Simulation summary

B₂S₂O₉ (C2), +1% equibiaxial strain in (001) by r2SCAN+rVV10 => calculated direct gap Eg,dir 8.017 eV
Ag₂HgSnS₂Te₂ (Aem2) by r2SCAN => E_form -0.22 eV atom⁻¹
MgLi₂SnS₄ (P4̄2m) by HSE06 => crystallographic density Dx 2.688 g/cm³, ⟨dNN⟩ 2.416 Å, a-axis length 5.549 Å, avg. NN distance at the Li site (4 neighbors) 2.430 Å
MgMnRhPt (F4̄3m) by LDA (VWN) => net magnetization 1.07 μB per atom
ordered Hf₂.₅Ti₁.₅Mo₃ (Pm) by PBEsol => volume 17.2 Å³/atom
Hf3GeC2 (P63/mmc) by BEEF-vdW => volume 14.9 Å³/atom
Pd₂CuIn (P4/mmm) by MACE-MPA-0 (machine-learned potential) => VRH shear modulus G 51.40 GPa, Hill-averaged Young's modulus 136.1 GPa, elastic modulus C11 190.1 GPa, elastic modulus C12 89.70 GPa, elastic modulus C13 112.6 GPa, elastic modulus C33 150.6 GPa
LaMnIn₅ (P4/mmm) by PBEsol => volume 23.6 Å³/atom
bcc Si (Im-3m) by AM05 => DOS within ~0.2 eV of EF 0.443 states/eV per atom, avg. Fermi velocity vF 18.56 10⁵ m/s
chalcopyrite CuGaSe₂ (I4̄2d), [110]–[001] shear strain: +2.4% by LDA => calculated electronic band gap 0.00 eV [experiment: unstrained CuGaSe2 (I-42d): band gap 1.7 eV (experimental value quoted from Samanta)]
Ti₃S₂SeTe₃ (R3), fixed Hf₃S₂SeTe₃ cell by r2SCAN+D3(BJ) => strong-absorption edge at α = 10 × 10⁴ cm⁻¹ 0.300 eV, reflectance at 589 nm 36.04 %, n(589 nm) 2.747, k at 589 nm 1.772, n(193 nm) 1.444, k at 193 nm 1.094
TiMoCo₁₀ (R3̄) by PBEsol => net magnetization 0.84 μB per atom
La₃TiO₄Cl₅ (Pnma), -2% equibiaxial strain in (100) by HSE06 => calculated direct gap Eg,dir 5.184 eV, harmonic mean of the directional hole effective masses 0.895 m₀, E_strained − E_unstrained 6.241 meV atom⁻¹, ⟨σ∥⟩ (tension positive) -2.616 GPa
Zr2Ag2In3Sn (Fmmm) by r2SCAN+SOC => DOS within ~0.2 eV of EF 0.340 states/eV per atom
LiH₃NBr (P2₁) by PBEsol => electron effective mass m* 0.43 m₀
Fe₆GaGe (P6̄m2), -1% equibiaxial strain in (0001) by r2SCAN => reflectance at 589 nm 57.73 %, n(589 nm) 3.122, k at 589 nm 3.543, n(193 nm) 1.978, k at 193 nm 1.822
Co₂Cu₇Sn₃ (Imm2) by MACE-MPA-0 (machine-learned potential) => bulk modulus K 126 GPa
SnGe₈Si₃ (P3m1) by GFN1-xTB (tight binding) => bulk modulus K 69 GPa
Tl2PdF3Br (Amm2), +6.75% shear strain between [001] and [100] by MS0 => calculated direct gap Eg,dir 1.930 eV
PtSeS (P2/m), P2/m ordering, 58% unlike pairs by rev-vdW-DF2 => E_form -0.41 eV atom⁻¹
double perovskite Ba₂ZnMoO₆ by HSE06 => crystallographic density Dx 6.643 g/cm³, ⟨dNN⟩ 2.125 Å, a-axis length 5.729 Å, c-axis length 8.102 Å, avg. NN distance at the Zn site (6 neighbors) 2.140 Å [experiment: a = 8.103 Å]
Ag₄Y₃SbO₄S₄ (I4mm), fixed Ag₄Bi₃SbO₄S₄ cell by HSE06 => calculated direct gap Eg,dir 2.498 eV
MgAl2SnO6 (P-3m1) by PBEsol => E_form -2.46 eV atom⁻¹
cubic HfO₂ (Fm3̄m) by PBEsol+SOC => calculated direct gap Eg,dir 3.731 eV [experiment: HfO2 (phase not stated): smallest direct gap 5.9 eV]
C₆H₁₈Cr₂N₁₂ (R3̄), +0.8% uniaxial deformation along [11̄00] by r2SCAN => net magnetization 0.16 μB per atom
Na₂Zn₂AsP (P4̄m2) by MS1 => volume 19.7 Å³/atom
Gd₃SnS (Pm3̄m) by MACE-MPA-0 (machine-learned potential) (remark: without LO-TO splitting) => highest Γ-point phonon frequency 335 cm-1
PdSi (Pm3̄m), at 3 GPa by OFR2 => volume 13.7 Å³/atom [experiment: PdSi (Pnma) at ambient pressure: volume 14.65 Å³/atom (diffraction)]
EuNiGe3 (I4mm) by PET-OMat-S (machine-learned potential) => volume 18.8 Å³/atom
Co₄AgRu₅ (P4/mmm), +2% [100] uniaxial strain, lateral dimensions fixed by PBEsol => ⟨dNN⟩ 2.533 Å, minimum first-shell distance around Ag 2.593 Å, d_max from Ag to its first coordination shell 2.891 Å
La₅Ag₄Cd (P4/mmm), -1% equibiaxial strain in (001) by r2SCAN => volume 28.0 Å³/atom
chlorothiazide (C₇H₆ClN₃O₄S₂) (P1) by r2SCAN+D3(BJ) => a-axis length 4.846 Å, cell parameter along the b axis 6.320 Å, c-axis length 8.854 Å, crystallographic density Dx 1.909 g/cm³, ⟨dNN⟩ 1.251 Å [experiment: a = 4.875, b = 6.401, c = 8.98 Å (single crystal, 293 K, single-crystal X-ray diffraction, on the paper's own axes)]